Simulation summary

YCo2 (space group No. 194) by r2SCAN → maximum magnetic moment on an individual atom 1.71 Bohr magnetons, magnetization 0.62 T, Fermi-level spin polarization magnitude 33 %, min(E_non-FM) − EFM 40.9 meV per magnetic atom; vs measured: YCo2 (amorphous): saturation moment per atom 1.07 μB (approximate, moment per Co atom)
BeMnAlO4 (space group No. 4) by r2SCAN+U → maximum magnetic moment on an individual atom 3.34 Bohr magnetons, magnetization 0.00 T, min(E_non-FM) − EFM -14 meV per magnetic atom
W2CoNiSi2 (space group No. 63) by r2SCAN → maximum magnetic moment on an individual atom 0.57 Bohr magnetons, magnetization 0.00 T, Fermi-level spin polarization magnitude 0.0 %, min(E_non-FM) − EFM -2 meV per magnetic atom
Cr3Ir (space group No. 223) by PBE → maximum magnetic moment on an individual atom 1.04 Bohr magnetons, magnetization 0.00 T, Fermi-level spin polarization magnitude 0.0 %, min(E_non-FM) − EFM -17 meV per magnetic atom
Cs3Co2S5 (space group C2/m) by r2SCAN → maximum magnetic moment on an individual atom 2.42 Bohr magnetons, magnetization 0.00 T, min(E_non-FM) − EFM -53 meV per magnetic atom
Yb6Ni3Al7O24 (space group I-43d) by r2SCAN (remark: the magnetic order is undecided) → maximum magnetic moment on an individual atom 1.83 Bohr magnetons, magnetization 0.14 T, min(E_non-FM) − EFM -17 meV per magnetic atom
A-site-ordered perovskite YCu3Mn4O12 by r2SCAN → maximum magnetic moment on an individual atom 2.71 Bohr magnetons, magnetization 0.62 T, Fermi-level spin polarization magnitude 100 %; vs measured: saturation moment per atom 0.47 μB (distorted perovskite, NaMn7O12 type, 4.2 K, magnetisation isotherms)
Cs2AgCuF5 (space group I4mm) by r2SCAN → maximum magnetic moment on an individual atom 0.72 Bohr magnetons, magnetization 0.00 T, min(E_non-FM) − EFM -13 meV per magnetic atom
Sc3Sn2 (space group No. 62) by r2SCAN (remark: the magnetic order is undecided) → maximum magnetic moment on an individual atom 0.18 Bohr magnetons, magnetization 0.07 T, Fermi-level spin polarization magnitude 31 %, min(E_non-FM) − EFM 1 meV per magnetic atom
ScHf2V3Al3 (space group No. 166) by r2SCAN → maximum magnetic moment on an individual atom 1.42 Bohr magnetons, magnetization 0.00 T, Fermi-level spin polarization magnitude 0.0 %, min(E_non-FM) − EFM -20 meV per magnetic atom
NaSrCu2F7 (space group No. 15) by r2SCAN → maximum magnetic moment on an individual atom 0.76 Bohr magnetons, magnetization 0.00 T, min(E_non-FM) − EFM -10 meV per magnetic atom
CaMnNI (space group No. 164) by r2SCAN+rVV10 → maximum magnetic moment on an individual atom 3.50 Bohr magnetons, magnetization 0.00 T, min(E_non-FM) − EFM -538 meV per magnetic atom
NaSr2GdTe4 (space group No. 139) by HSE06 → maximum magnetic moment on an individual atom 7.05 Bohr magnetons, magnetization 0.00 T
CaMnSi (space group No. 139) by r2SCAN (remark: the magnetic order is undecided) → maximum magnetic moment on an individual atom 3.87 Bohr magnetons, magnetization 0.24 T, Fermi-level spin polarization magnitude 26 %, min(E_non-FM) − EFM -196 meV per magnetic atom; vs measured: CaMnSi (P4/nmm): ordered moment 3.27 μB (powder, for Mn, neutron diffraction)
LaFeSi (space group No. 129) by r2SCAN → maximum magnetic moment on an individual atom 2.42 Bohr magnetons, magnetization 0.00 T, Fermi-level spin polarization magnitude 0.0 %, min(E_non-FM) − EFM -152 meV per magnetic atom
Ca3Ni3Pt2O12 (space group No. 12) by r2SCAN (remark: the magnetic order is undecided) → maximum magnetic moment on an individual atom 1.62 Bohr magnetons, magnetization 0.00 T, min(E_non-FM) − EFM -1 meV per magnetic atom
Fe2O2F (space group C2/c) by r2SCAN → maximum magnetic moment on an individual atom 3.52 Bohr magnetons, magnetization 0.00 T, min(E_non-FM) − EFM -170 meV per magnetic atom
K3Mg2Ti2F13 (space group No. 139) by r2SCAN+U → maximum magnetic moment on an individual atom 0.66 Bohr magnetons, magnetization 0.00 T, min(E_non-FM) − EFM -15 meV per magnetic atom
HfFe5 (space group No. 216) by r2SCAN → maximum magnetic moment on an individual atom 3.10 Bohr magnetons, magnetization 1.71 T, Fermi-level spin polarization magnitude 34 %, min(E_non-FM) − EFM 185 meV per magnetic atom
Nd2CoPtO6 (space group P21/c) by r2SCAN+U (remark: 4f moments left out) → maximum magnetic moment on an individual atom 2.55 Bohr magnetons, magnetization 0.00 T, min(E_non-FM) − EFM -1 meV per magnetic atom
Mn3Ni4Cu2Al3 (space group No. 71) by PBE → maximum magnetic moment on an individual atom 3.30 Bohr magnetons, magnetization 0.91 T, Fermi-level spin polarization magnitude 24 %, min(E_non-FM) − EFM 72 meV per magnetic atom
CuSe2O5 (space group No. 15) by r2SCAN → maximum magnetic moment on an individual atom 0.64 Bohr magnetons, magnetization 0.00 T, min(E_non-FM) − EFM -29 meV per magnetic atom; vs measured: ordered moment 0.52 μB (monoclinic, single crystal, for Cu, 6 K, single-crystal neutron diffraction)
Cu4Mn7O16 (space group No. 6) by r2SCAN → maximum magnetic moment on an individual atom 3.24 Bohr magnetons, magnetization 0.00 T, min(E_non-FM) − EFM -9 meV per magnetic atom
Cr2F5 (space group C2/m) by PBE → maximum magnetic moment on an individual atom 2.63 Bohr magnetons, magnetization 0.00 T, min(E_non-FM) − EFM -105 meV per magnetic atom; vs measured: Cr2F5 (C2/c): ordered moment 2.66 μB (for Cr, 2 K, neutron powder diffraction)